First-principles data

- omega-phase Ti: PET-MAD-S 1.6 (machine-learned potential) lowest zone-centre optic mode frequency (negative when imaginary) 146.2 cm-1
- tetragonal AsIn2P (P-4m2, tetragonal): DFT (LDA) (remark: without LO-TO splitting) highest optical phonon frequency at Γ 307 cm-1
- A-type Nd2O3, ε_biax = +1% in the (0001) plane: DFT (PBEsol) ε_⊥ (normal to the (0001) plane) -1.176 %
- orthorhombic vanadium tungsten selenide VWSe4 (Cmmm, orthorhombic): DFT (PBEsol) enthalpy of formation -0.34 eV/atom
- monoclinic scandium indium aluminum nitride Sc2In2AlN5 (C2/m, monoclinic), +1.5% [010] uniaxial strain: CHGNet 0.3.0 (machine-learned potential) ΔE vs. the undeformed cell 1.339 meV/atom, uniaxial tensile stress (negative in compression) 2.214 GPa
- BiIO, free-standing 2D crystal, uniaxially strained by +3% along a shortest lattice vector: DFT (LDA) electron affinity 5.04 eV
- cubic C3Si5 (P-43m, cubic), ε_biax = +1.5% in the (001) plane: non-SCC DFTB (tight binding) ΔE vs. the undeformed cell 3.919 meV/atom, mean biaxial stress (tension positive) 2.796 GPa
- beta-ClCs: r2SCAN+D3(BJ) calculated E_g^dir 5.586 eV; vs experiment: ClCs (ClCs type, Pm-3m): band gap = 8.3 eV (mostly low-temperature values)
- orthorhombic AlAsBiIn (Pmm2, orthorhombic), fixed InAlAsSb cell: DFT (PBE) avg. NN distance r_NN 2.604 Å, mean distance d_avg of the 4 nearest atoms from the Bi site 2.776 Å
- MnCoNi6 (P4/mmm), +1% uniaxial strain along [001]: DFT (PBEsol) total magnetic moment per atom 1.08 μ_B/atom
- rhombohedral magnesium cadmium cobalt oxide Mg2CdCo3O6 (R3, rhombohedral): MACE-MPA-0 (machine-learned potential) (remark: not the ground state) isotropic shear modulus μ (Hill approximation) 38.91 GPa, modulus of elasticity (Hill average) 106.0 GPa, stiffness matrix element C11 184.8 GPa, stiffness matrix element C12 111.3 GPa, stiffness matrix element C13 90.92 GPa, stiffness matrix element C33 198.2 GPa
- Cu (Fm-3m): rSCAN V/N 11.5 Å³/atom; vs experiment: volume = 11.79 Å³/atom (293 K, diffraction)